- Ba2Mg3Al [R-3m], Pb substituting for Al, 1 in 4: r2SCAN lattice parameter a 6.420 Å, c-axis lattice parameter 16.04 Å, average distance from the impurity site to the 6 nearest atoms 3.344 Å, change in average atomic volume 1.037 %
- monoclinic neodymium phosphide NdP5 [P2_1/m], (001) facet, 10.4 Å thick layer: N12 magnetic moment 0.5 μ_B/atom
- Sn5SSe4 [C2/m], (100) surface, 12.1 Å film: LDA (remark: doubtful: it includes the strain energy of another functional's geometry) surface formation energy 0.5 J/m2
- monoclinic FePd6Zn5 intermetallic [C2/m], (100) facet, 19.6 Å thick layer: r2SCAN average nearest-neighbor distance 2.609 Å, height difference between the highest and lowest nuclei in the film 17.65 Å, smallest interatomic separation 2.548 Å
- monoclinic CaMgHg2Zn3S7 [Cm]: MACE-MPA-0 (machine-learned potential) G_VRH 16.66 GPa, Young's modulus (Voigt–Reuss–Hill average) 45.25 GPa, frequency of the highest optical mode at Γ in the computed cell 335.6 cm^-1, E_mix (ref. Mg2Hg2Zn3S7 and Ca2Hg2Zn3S7, both Cm) 4.582 meV atom⁻¹, νH 0.358, speed of sound (longitudinal, polycrystalline) 4.138 km s⁻¹
- hexagonal YMn6Sn6 intermetallic [P6/mmm]: v2-sregTM N(E) within ~0.4 eV of EF 0.844 states/eV per atom, degree of spin polarisation around EF -34.53 %, maximum local spin moment 3.187 μB [observed: ordered moment = 2.25 μB (for Mn, 2 K, neutron diffraction)]
- orthorhombic PdCu2Ag6 intermetallic [Immm]: optB86b-vdW calculated bandgap 0.0 eV
- monoclinic sodium neptunium oxide Na5NpO6 [C2/m], point defect N_O (site 1 of 2), 1 out of 18: PBEsol+SOC (remark: doubtful: the moment doesn't fit the electron count, so bands are partly filled on this k-mesh) total spin moment ms of the cell 0.762 μB, maximum local spin moment 0.241 μB, maximum magnitude of the site-projected orbital moment 0.082 μB